With r2SCANh, we obtain for tetragonal Ag4S5Te in I4/m, tetragonal a computed band gap of 0.0 eV.
When Lu2Si2O7 (C2/m) is measured, the optical gap is 7.15 eV (10 K, exciton peak in synchrotron VUV luminescence excitation). Calculations on Lu2Si2O7 in C2/m with r2SCAN meta-GGA yield a computed band gap of 5.3 eV.
Calculations on hexagonal La4S3Te in P6_3/mmc, hexagonal with r2SCAN+rVV10 yield a computed band gap of 0.0 eV.
Experimentally, GaP (F-43m) has a band gap of 2.26 eV (cubic, 300 K). With GW (G0W0 from r2SCAN), we obtain for zinc-blende GaP in F-43m (start: r²SCAN) a computed band gap of 2.4 eV.
With an optimally tuned hybrid with spin-orbit coupling, we obtain for monoclinic Ba2O8P2Zn in C2/m, monoclinic a computed band gap of 7.3 eV.
With r2SCAN meta-GGA, we obtain for Zr5Si3N in P63/mcm a computed band gap of 0.0 eV.
Calculations on triclinic B2Ga2H2O18P4Rb2 in P1, triclinic with DD-RSH-CAM with spin-orbit coupling yield a computed band gap of 9.8 eV.
With r2SCAN meta-GGA, we obtain for Nb7SbSi8O32 in I-42m a computed band gap of 0.5 eV.